Simulation summary

Rb2SnP2 in Ibam, orthorhombic, temperature: 300
functional: Boltzmann equation in PET-MAD, on a structure that the potential relaxed and DFT didn't
mean lattice thermal conductivity at 300 K by the Boltzmann equation in a learned potential: 0.83 W/(m K)
lattice thermal conductivity in its best direction at 300 K by the Boltzmann equation in a learned potential: 1.44 W/(m K)
lattice thermal conductivity in its worst direction at 300 K by the Boltzmann equation in a learned potential: 0.42 W/(m K)
ratio of the best direction's lattice thermal conductivity to the worst's at 300 K by the Boltzmann equation in a learned potential: 3.41
mean lattice thermal conductivity with one isotope of each element at 300 K by the Boltzmann equation in a learned potential: 0.84 W/(m K)
mean width of the phonons, as a share of their frequency, at 300 K by the Boltzmann equation in a learned potential: 4.5 %

Li2B2S5 in Cmme, temperature: 300
functional: Boltzmann equation in PET-MAD, on a structure that the potential relaxed and DFT didn't
mean lattice thermal conductivity at 300 K by the Boltzmann equation in a learned potential: 1.76 W/(m K)
lattice thermal conductivity in its best direction at 300 K by the Boltzmann equation in a learned potential: 2.02 W/(m K)
lattice thermal conductivity in its worst direction at 300 K by the Boltzmann equation in a learned potential: 1.34 W/(m K)
ratio of the best direction's lattice thermal conductivity to the worst's at 300 K by the Boltzmann equation in a learned potential: 1.50
mean lattice thermal conductivity with one isotope of each element at 300 K by the Boltzmann equation in a learned potential: 1.79 W/(m K)
mean width of the phonons, as a share of their frequency, at 300 K by the Boltzmann equation in a learned potential: 3.9 %

tetragonal AgGaS2, temperature: 300
functional: Boltzmann equation in PET-OMAD, on a structure that the potential relaxed and DFT didn't
mean lattice thermal conductivity at 300 K by the Boltzmann equation in a learned potential: 1.50 W/(m K)
lattice thermal conductivity in its best direction at 300 K by the Boltzmann equation in a learned potential: 1.56 W/(m K)
lattice thermal conductivity in its worst direction at 300 K by the Boltzmann equation in a learned potential: 1.47 W/(m K)
ratio of the best direction's lattice thermal conductivity to the worst's at 300 K by the Boltzmann equation in a learned potential: 1.06
mean lattice thermal conductivity with one isotope of each element at 300 K by the Boltzmann equation in a learned potential: 1.51 W/(m K)
mean width of the phonons, as a share of their frequency, at 300 K by the Boltzmann equation in a learned potential: 2.8 %
expt.: thermal conductivity = 0.015 W/(cm K) (chalcopyrite)

SnAs2O6 in P-31m, trigonal, temperature: 300
functional: Boltzmann equation in PET-MAD, on a structure that the potential relaxed and DFT didn't
mean lattice thermal conductivity at 300 K by the Boltzmann equation in a learned potential: 3.88 W/(m K)
lattice thermal conductivity in its best direction at 300 K by the Boltzmann equation in a learned potential: 5.17 W/(m K)
lattice thermal conductivity in its worst direction at 300 K by the Boltzmann equation in a learned potential: 1.31 W/(m K)
ratio of the best direction's lattice thermal conductivity to the worst's at 300 K by the Boltzmann equation in a learned potential: 3.94
mean lattice thermal conductivity with one isotope of each element at 300 K by the Boltzmann equation in a learned potential: 3.89 W/(m K)
mean width of the phonons, as a share of their frequency, at 300 K by the Boltzmann equation in a learned potential: 4.5 %

CsAgO in I4/mmm, tetragonal, temperature: 300
functional: Boltzmann equation in PET-MAD, on a structure that the potential relaxed and DFT didn't
mean lattice thermal conductivity at 300 K by the Boltzmann equation in a learned potential: 0.99 W/(m K)
lattice thermal conductivity in its best direction at 300 K by the Boltzmann equation in a learned potential: 1.11 W/(m K)
lattice thermal conductivity in its worst direction at 300 K by the Boltzmann equation in a learned potential: 0.93 W/(m K)
ratio of the best direction's lattice thermal conductivity to the worst's at 300 K by the Boltzmann equation in a learned potential: 1.19
mean lattice thermal conductivity with one isotope of each element at 300 K by the Boltzmann equation in a learned potential: 0.99 W/(m K)
mean width of the phonons, as a share of their frequency, at 300 K by the Boltzmann equation in a learned potential: 4.6 %

ZnRh2O4 spinel, temperature: 300
functional: Boltzmann equation in PET-MAD, on a structure that the potential relaxed and DFT didn't
mean lattice thermal conductivity at 300 K by the Boltzmann equation in a learned potential: 45.47 W/(m K)
lattice thermal conductivity in its best direction at 300 K by the Boltzmann equation in a learned potential: 45.47 W/(m K)
lattice thermal conductivity in its worst direction at 300 K by the Boltzmann equation in a learned potential: 45.47 W/(m K)
ratio of the best direction's lattice thermal conductivity to the worst's at 300 K by the Boltzmann equation in a learned potential: 1.00
mean lattice thermal conductivity with one isotope of each element at 300 K by the Boltzmann equation in a learned potential: 47.39 W/(m K)
mean width of the phonons, as a share of their frequency, at 300 K by the Boltzmann equation in a learned potential: 0.3 %

KTaB2O6 in R-3, rhombohedral, temperature: 300
functional: Boltzmann equation in PET-MAD, on a structure that the potential relaxed and DFT didn't
mean lattice thermal conductivity at 300 K by the Boltzmann equation in a learned potential: 2.65 W/(m K)
lattice thermal conductivity in its best direction at 300 K by the Boltzmann equation in a learned potential: 3.47 W/(m K)
lattice thermal conductivity in its worst direction at 300 K by the Boltzmann equation in a learned potential: 1.01 W/(m K)
ratio of the best direction's lattice thermal conductivity to the worst's at 300 K by the Boltzmann equation in a learned potential: 3.42
mean lattice thermal conductivity with one isotope of each element at 300 K by the Boltzmann equation in a learned potential: 2.68 W/(m K)
mean width of the phonons, as a share of their frequency, at 300 K by the Boltzmann equation in a learned potential: 4.0 %

CsScTe3 in P21/c, monoclinic, temperature: 300
functional: Boltzmann equation in PET-MAD, on a structure that the potential relaxed and DFT didn't
mean lattice thermal conductivity at 300 K by the Boltzmann equation in a learned potential: 0.60 W/(m K)
lattice thermal conductivity in its best direction at 300 K by the Boltzmann equation in a learned potential: 1.21 W/(m K)
lattice thermal conductivity in its worst direction at 300 K by the Boltzmann equation in a learned potential: 0.22 W/(m K)
ratio of the best direction's lattice thermal conductivity to the worst's at 300 K by the Boltzmann equation in a learned potential: 5.58
mean lattice thermal conductivity with one isotope of each element at 300 K by the Boltzmann equation in a learned potential: 0.60 W/(m K)
mean width of the phonons, as a share of their frequency, at 300 K by the Boltzmann equation in a learned potential: 3.6 %

spinel MgRh2O4 in Fd-3m, cubic, temperature: 300
functional: Boltzmann equation in PET-MAD, on a structure that the potential relaxed and DFT didn't
mean lattice thermal conductivity at 300 K by the Boltzmann equation in a learned potential: 51.42 W/(m K)
lattice thermal conductivity in its best direction at 300 K by the Boltzmann equation in a learned potential: 51.42 W/(m K)
lattice thermal conductivity in its worst direction at 300 K by the Boltzmann equation in a learned potential: 51.42 W/(m K)
ratio of the best direction's lattice thermal conductivity to the worst's at 300 K by the Boltzmann equation in a learned potential: 1.00
mean lattice thermal conductivity with one isotope of each element at 300 K by the Boltzmann equation in a learned potential: 51.68 W/(m K)
mean width of the phonons, as a share of their frequency, at 300 K by the Boltzmann equation in a learned potential: 0.5 %

YTa3S6 in P-62m, hexagonal, temperature: 300
functional: Boltzmann equation in PET-MAD, on a structure that the potential relaxed and DFT didn't
mean lattice thermal conductivity at 300 K by the Boltzmann equation in a learned potential: 10.87 W/(m K)
lattice thermal conductivity in its best direction at 300 K by the Boltzmann equation in a learned potential: 13.40 W/(m K)
lattice thermal conductivity in its worst direction at 300 K by the Boltzmann equation in a learned potential: 5.80 W/(m K)
ratio of the best direction's lattice thermal conductivity to the worst's at 300 K by the Boltzmann equation in a learned potential: 2.31
mean lattice thermal conductivity with one isotope of each element at 300 K by the Boltzmann equation in a learned potential: 10.96 W/(m K)
mean width of the phonons, as a share of their frequency, at 300 K by the Boltzmann equation in a learned potential: 0.5 %

CaSc2S4 in P-31m, trigonal, temperature: 300
functional: Boltzmann equation in PET-MAD, on a structure that the potential relaxed and DFT didn't
mean lattice thermal conductivity at 300 K by the Boltzmann equation in a learned potential: 4.37 W/(m K)
lattice thermal conductivity in its best direction at 300 K by the Boltzmann equation in a learned potential: 5.42 W/(m K)
lattice thermal conductivity in its worst direction at 300 K by the Boltzmann equation in a learned potential: 2.26 W/(m K)
ratio of the best direction's lattice thermal conductivity to the worst's at 300 K by the Boltzmann equation in a learned potential: 2.40
mean lattice thermal conductivity with one isotope of each element at 300 K by the Boltzmann equation in a learned potential: 4.39 W/(m K)
mean width of the phonons, as a share of their frequency, at 300 K by the Boltzmann equation in a learned potential: 1.2 %

marcasite-type RuTe2 in Pnnm, temperature: 300, grain: 50
functional: Boltzmann equation in PET-MAD, on a structure that the potential relaxed and DFT didn't
mean lattice thermal conductivity at 300 K by the Boltzmann equation in a learned potential: 19.21 W/(m K)
lattice thermal conductivity in its best direction at 300 K by the Boltzmann equation in a learned potential: 21.79 W/(m K)
lattice thermal conductivity in its worst direction at 300 K by the Boltzmann equation in a learned potential: 17.76 W/(m K)
ratio of the best direction's lattice thermal conductivity to the worst's at 300 K by the Boltzmann equation in a learned potential: 1.23
mean lattice thermal conductivity with one isotope of each element at 300 K by the Boltzmann equation in a learned potential: 21.44 W/(m K)
mean width of the phonons, as a share of their frequency, at 300 K by the Boltzmann equation in a learned potential: 0.3 %

BaCuScTe3 in Cmcm, orthorhombic, temperature: 300
functional: Boltzmann equation in PET-OMAD, on a structure that the potential relaxed and DFT didn't
mean lattice thermal conductivity at 300 K by the Boltzmann equation in a learned potential: 1.57 W/(m K)
lattice thermal conductivity in its best direction at 300 K by the Boltzmann equation in a learned potential: 2.35 W/(m K)
lattice thermal conductivity in its worst direction at 300 K by the Boltzmann equation in a learned potential: 0.92 W/(m K)
ratio of the best direction's lattice thermal conductivity to the worst's at 300 K by the Boltzmann equation in a learned potential: 2.56
mean lattice thermal conductivity with one isotope of each element at 300 K by the Boltzmann equation in a learned potential: 1.58 W/(m K)
mean width of the phonons, as a share of their frequency, at 300 K by the Boltzmann equation in a learned potential: 3.3 %

BaIn2P2 in P63/mmc, temperature: 300
functional: Boltzmann equation in PET-MAD, on a structure that the potential relaxed and DFT didn't
mean lattice thermal conductivity at 300 K by the Boltzmann equation in a learned potential: 7.54 W/(m K)
lattice thermal conductivity in its best direction at 300 K by the Boltzmann equation in a learned potential: 8.69 W/(m K)
lattice thermal conductivity in its worst direction at 300 K by the Boltzmann equation in a learned potential: 5.24 W/(m K)
ratio of the best direction's lattice thermal conductivity to the worst's at 300 K by the Boltzmann equation in a learned potential: 1.66
mean lattice thermal conductivity with one isotope of each element at 300 K by the Boltzmann equation in a learned potential: 7.59 W/(m K)
mean width of the phonons, as a share of their frequency, at 300 K by the Boltzmann equation in a learned potential: 1.1 %

Rb2UO4 in I4/mmm, tetragonal, temperature: 300
functional: Boltzmann equation in PET-OMat, on a structure that the potential relaxed and DFT didn't
mean lattice thermal conductivity at 300 K by the Boltzmann equation in a learned potential: 2.95 W/(m K)
lattice thermal conductivity in its best direction at 300 K by the Boltzmann equation in a learned potential: 3.87 W/(m K)
lattice thermal conductivity in its worst direction at 300 K by the Boltzmann equation in a learned potential: 1.10 W/(m K)
ratio of the best direction's lattice thermal conductivity to the worst's at 300 K by the Boltzmann equation in a learned potential: 3.52
mean lattice thermal conductivity with one isotope of each element at 300 K by the Boltzmann equation in a learned potential: 2.96 W/(m K)
mean width of the phonons, as a share of their frequency, at 300 K by the Boltzmann equation in a learned potential: 3.6 %

ZrIrSb in F-43m, cubic, temperature: 300
functional: Boltzmann equation in PET-MAD, on a structure that the potential relaxed and DFT didn't
mean lattice thermal conductivity at 300 K by the Boltzmann equation in a learned potential: 14.64 W/(m K)
lattice thermal conductivity in its best direction at 300 K by the Boltzmann equation in a learned potential: 14.64 W/(m K)
lattice thermal conductivity in its worst direction at 300 K by the Boltzmann equation in a learned potential: 14.64 W/(m K)
ratio of the best direction's lattice thermal conductivity to the worst's at 300 K by the Boltzmann equation in a learned potential: 1.00
mean lattice thermal conductivity with one isotope of each element at 300 K by the Boltzmann equation in a learned potential: 14.98 W/(m K)
mean width of the phonons, as a share of their frequency, at 300 K by the Boltzmann equation in a learned potential: 0.4 %
expt.: thermal conductivity = 9.5 W/(m K) (polycrystal, 97% dense, 300 K, laser flash)

Mg2PbP2 in P-3m1, trigonal, temperature: 300
functional: Boltzmann equation in PET-MAD, on a structure that the potential relaxed and DFT didn't
mean lattice thermal conductivity at 300 K by the Boltzmann equation in a learned potential: 1.20 W/(m K)
lattice thermal conductivity in its best direction at 300 K by the Boltzmann equation in a learned potential: 1.37 W/(m K)
lattice thermal conductivity in its worst direction at 300 K by the Boltzmann equation in a learned potential: 0.88 W/(m K)
ratio of the best direction's lattice thermal conductivity to the worst's at 300 K by the Boltzmann equation in a learned potential: 1.56
mean lattice thermal conductivity with one isotope of each element at 300 K by the Boltzmann equation in a learned potential: 1.22 W/(m K)
mean width of the phonons, as a share of their frequency, at 300 K by the Boltzmann equation in a learned potential: 6.6 %

Li2GeS3 in Imm2, orthorhombic, temperature: 300
functional: Boltzmann equation in PET-MAD, on a structure that the potential relaxed and DFT didn't
mean lattice thermal conductivity at 300 K by the Boltzmann equation in a learned potential: 11.03 W/(m K)
lattice thermal conductivity in its best direction at 300 K by the Boltzmann equation in a learned potential: 18.17 W/(m K)
lattice thermal conductivity in its worst direction at 300 K by the Boltzmann equation in a learned potential: 7.20 W/(m K)
ratio of the best direction's lattice thermal conductivity to the worst's at 300 K by the Boltzmann equation in a learned potential: 2.52
mean lattice thermal conductivity with one isotope of each element at 300 K by the Boltzmann equation in a learned potential: 11.35 W/(m K)
mean width of the phonons, as a share of their frequency, at 300 K by the Boltzmann equation in a learned potential: 1.3 %

TiRuTe in F-43m, cubic, temperature: 300
functional: Boltzmann equation in PET-MAD (on a structure that the potential relaxed and DFT didn't)
mean lattice thermal conductivity at 300 K by the Boltzmann equation in a learned potential: 18.60 W/(m K)
lattice thermal conductivity in its best direction at 300 K by the Boltzmann equation in a learned potential: 18.60 W/(m K)
lattice thermal conductivity in its worst direction at 300 K by the Boltzmann equation in a learned potential: 18.6 W/(m K)
ratio of the best direction's lattice thermal conductivity to the worst's at 300 K by the Boltzmann equation in a learned potential: 1.00
mean lattice thermal conductivity with one isotope of each element at 300 K by the Boltzmann equation in a learned potential: 19.70 W/(m K)
mean width of the phonons, as a share of their frequency, at 300 K by the Boltzmann equation in a learned potential: 0.3 %

Cu2BeSiSe4 in I-4, temperature: 300
functional: Boltzmann equation in PET-MAD, on a structure that the potential relaxed and DFT didn't
mean lattice thermal conductivity at 300 K by the Boltzmann equation in a learned potential: 5.88 W/(m K)
lattice thermal conductivity in its best direction at 300 K by the Boltzmann equation in a learned potential: 6.13 W/(m K)
lattice thermal conductivity in its worst direction at 300 K by the Boltzmann equation in a learned potential: 5.76 W/(m K)
ratio of the best direction's lattice thermal conductivity to the worst's at 300 K by the Boltzmann equation in a learned potential: 1.07
mean lattice thermal conductivity with one isotope of each element at 300 K by the Boltzmann equation in a learned potential: 5.94 W/(m K)
mean width of the phonons, as a share of their frequency, at 300 K by the Boltzmann equation in a learned potential: 1.8 %

PbMgGe2O6 in C2/c, monoclinic, temperature: 300
functional: Boltzmann equation in PET-MAD, on a structure that the potential relaxed and DFT didn't
mean lattice thermal conductivity at 300 K by the Boltzmann equation in a learned potential: 2.88 W/(m K)
lattice thermal conductivity in its best direction at 300 K by the Boltzmann equation in a learned potential: 3.22 W/(m K)
lattice thermal conductivity in its worst direction at 300 K by the Boltzmann equation in a learned potential: 2.60 W/(m K)
ratio of the best direction's lattice thermal conductivity to the worst's at 300 K by the Boltzmann equation in a learned potential: 1.24
mean lattice thermal conductivity with one isotope of each element at 300 K by the Boltzmann equation in a learned potential: 2.89 W/(m K)
mean width of the phonons, as a share of their frequency, at 300 K by the Boltzmann equation in a learned potential: 2.6 %

ZnICl in Pna21, orthorhombic, temperature: 300
functional: Boltzmann equation in PET-OMAD, on a structure that the potential relaxed and DFT didn't
mean lattice thermal conductivity at 300 K by the Boltzmann equation in a learned potential: 0.58 W/(m K)
lattice thermal conductivity in its best direction at 300 K by the Boltzmann equation in a learned potential: 0.67 W/(m K)
lattice thermal conductivity in its worst direction at 300 K by the Boltzmann equation in a learned potential: 0.45 W/(m K)
ratio of the best direction's lattice thermal conductivity to the worst's at 300 K by the Boltzmann equation in a learned potential: 1.46
mean lattice thermal conductivity with one isotope of each element at 300 K by the Boltzmann equation in a learned potential: 0.58 W/(m K)
mean width of the phonons, as a share of their frequency, at 300 K by the Boltzmann equation in a learned potential: 5.0 %

ordered Ba0.5Sr0.5Be2N2 in P4/m, tetragonal, temperature: 300
functional: Boltzmann equation in PET-OMAD (on a structure that the potential relaxed and DFT didn't)
mean lattice thermal conductivity at 300 K by the Boltzmann equation in a learned potential: 8.30 W/(m K)
lattice thermal conductivity in its best direction at 300 K by the Boltzmann equation in a learned potential: 11.00 W/(m K)
lattice thermal conductivity in its worst direction at 300 K by the Boltzmann equation in a learned potential: 2.90 W/(m K)
ratio of the best direction's lattice thermal conductivity to the worst's at 300 K by the Boltzmann equation in a learned potential: 3.76
mean lattice thermal conductivity with one isotope of each element at 300 K by the Boltzmann equation in a learned potential: 8.30 W/(m K)
mean width of the phonons, as a share of their frequency, at 300 K by the Boltzmann equation in a learned potential: 2.5 %

LiMgScBr6 in P-31c, trigonal, temperature: 300
functional: Boltzmann equation in PET-MAD, on a structure that the potential relaxed and DFT didn't
mean lattice thermal conductivity at 300 K by the Boltzmann equation in a learned potential: 1.27 W/(m K)
lattice thermal conductivity in its best direction at 300 K by the Boltzmann equation in a learned potential: 1.56 W/(m K)
lattice thermal conductivity in its worst direction at 300 K by the Boltzmann equation in a learned potential: 1.13 W/(m K)
ratio of the best direction's lattice thermal conductivity to the worst's at 300 K by the Boltzmann equation in a learned potential: 1.37
mean lattice thermal conductivity with one isotope of each element at 300 K by the Boltzmann equation in a learned potential: 1.28 W/(m K)
mean width of the phonons, as a share of their frequency, at 300 K by the Boltzmann equation in a learned potential: 7.5 %